First-principles data

Ti-Ta-Al compound TiTaAl₆ [#65], neutral antisite Ti on the Ta sublattice, 32-atom cell, chemical potentials of the pure elements | rSCAN (remark: doubtful: it includes the strain energy of another functional's geometry) | formation enthalpy -0.3 eV
TiS₃ (titanium sulfide) [#11] | CHGNet 0.3.0+D3(BJ) (machine-learned potential) | V/N 18 Å3/atom; vs experiment: volume 18.12 Å³/atom (293 K, diffraction)
Ti₄Al₂CN [#164] | DFT (PBE) | mean density of states in a window of roughly ±0.2 eV centred on EF 0.455 states/eV per atom
PtPdGe₂ (platinum palladium germanide) [#31], (010)-oriented surface, film thickness 17.2 Å | DFT (LDA) | mean density of states in a window of roughly ±0.2 eV centred on EF 0.386 states/eV per atom
SrMgSe2 [P4/mmm], (110) surface, 11.8 Å film | DFT (PBEsol) | electron affinity χ 3.4 eV
Ba2Sr2Zr2SnPbO12 [P-4m2] | MACE-MPA-0 (machine-learned potential) | V/N 15 Å3/atom
CoCuSi₂ (cobalt copper silicide), film with its surfaces parallel to the (010) planes, approximately 12 Å thick, indexed in the unit cell of the ordered structure | DFT (PBE) | lattice parameter a 3.357 Å | length of lattice vector b 5.246 Å | average nearest-neighbor distance 2.316 Å | vertical height h between the lowest and highest atoms 10.26 Å
Ga₆AlInN₈ (gallium aluminum indium nitride) [#8] | MACE-MPA-0+D3(BJ) (machine-learned potential) | enthalpy of mixing ΔH_mix from the Cm end members Ga₃AlN₄ and Ga₃InN₄ 3.695 meV atom⁻¹
WS₂ (tungsten sulfide), 2D slab | DFT (r2SCAN) | E_vac − E_VBM 5.9 eV
periclase (MgO), (110)-oriented surface, film thickness 8.9 Å | DFT (LDA) | calculated minimum direct energy gap 2.115 eV; vs experiment: bulk MgO (rock-salt, Fm-3m): band gap 7.8 eV (approximate)
LaAgSb₂ (lanthanum silver antimonide) [#129], substitutional Bi impurity at the Sb site (4-fold site), doped with 6.25% bismuth | DFT (r2SCAN) | mean density of states in a window of roughly ±0.4 eV centred on EF 0.264 states/eV per atom
MnZnCl₄ (manganese zinc chloride), 2D slab | DFT (PBE) | electron affinity χ 4.5 eV
KBe2BO3F2 [R32], As substituting for O, 1 in 12 | HSE06@PBE | calculated width of the largest electronic gap close to EF 2.675 eV | calculated HOMO-LUMO energy gap ΔEHL 2.026 eV | net spin magnetisation per cell 1 μ_B | highest spin moment of any atom 0.302 μ_B; vs experiment: undoped KBe2BO3F2 (R32): optical gap 8.43 eV (UV absorption edge)
Hf3S4 [C2/m] | PET-MAD-S 1.6 (machine-learned potential) | lowest optical phonon frequency at Γ (imaginary shown as negative) 71.52 1/cm
Sn₂GeSeTe₂ [#156], substitutional Bi impurity at the Te site (6-fold site), 1 in every 8 substituted | DFT (LDA) | calculated HOMO-LUMO energy gap ΔEHL 0.000 eV
ordered PtGe₀.₅Si₀.₅, film with its surfaces parallel to the (100) planes, film thickness ca. 7 Å, Miller indices {110} referred to the underlying tetragonal lattice | DFT (PBEsol) | lattice parameter a 4.906 Å | length of lattice vector b 5.015 Å | average nearest-neighbor distance 2.458 Å | vertical height h between the lowest and highest atoms 5.173 Å
Au-Cu-Sn compound Au₂CuSn [#99], (110)-oriented surface, film thickness 10.1 Å | DFT (PBEsol) | surface energy σ 0.7 J/m²
Ge₂Sn [#164], (112̄0)-oriented surface, 6.4 Å slab, dangling bonds saturated with H | DFT (PBE) | electron affinity χ 3.8 eV
GaSbP₆ [#160] | DFT (PBEsol) (remark: without LO-TO splitting) | highest optical phonon frequency at Γ 387 1/cm
hexagonal InN, substitutional S impurity at the N site, 1 in every 18 substituted | DFT (PBEsol) | substitution energy E_sub -0.4 eV
SnS₂ (tin sulfide) [#227], (001)-oriented surface, film thickness 10.3 Å | hybrid DFT (HSE06) | calculated Eg 1.8 eV; vs experiment: bulk SnS2 (P-3m1): band gap 2.28 eV (single crystal, XPS and inverse photoemission)
MgZnSn₂O₆ (magnesium zinc tin oxide) [#146] | rigid-ion Morse (force field) | bulk modulus K 149 GPa
Pb2CGe [R3m] | r2SCAN+SOC | mean density of states in a window of roughly ±0.2 eV centred on EF 0.378 states/eV per atom | Fermi-surface average of vF 8.358 10⁵ m/s
GeSi3 [P2/m], P substituting for Si (next to 4 Si), 1 in 24 | DFT (PBEsol) | lattice parameter a 6.363 Å | length of lattice vector b 3.881 Å | c-axis lattice parameter 6.686 Å | avg. dopant–NN distance (4 neighbors) 2.344 Å | relative change in mean atomic volume -0.468 %